1. rock-salt PbTe in Fm-3m: r²SCAN+rVV10 ΔH$_{f}$ -0.5 eV/atom [expt.: formation enthalpy = -70.8 kJ/mol (altaite, 298.15 K)]
2. hawleyite (CdS): DFT (r2SCAN) ΔH$_{f}$ -0.8 eV/atom [expt.: formation enthalpy = -148 kJ/mol (give or take 0.022, at 298 K, by oxide melt solution calorimetry)]
3. ZrMgO$_{3}$ in R3c: DFT (r2SCAN) ΔH$_{f}$ -3.4 eV/atom
4. Ni$_{2}$ZrSi$_{3}$ in I4/mmm: DFT (r2SCAN) ΔH$_{f}$ -0.7 eV/atom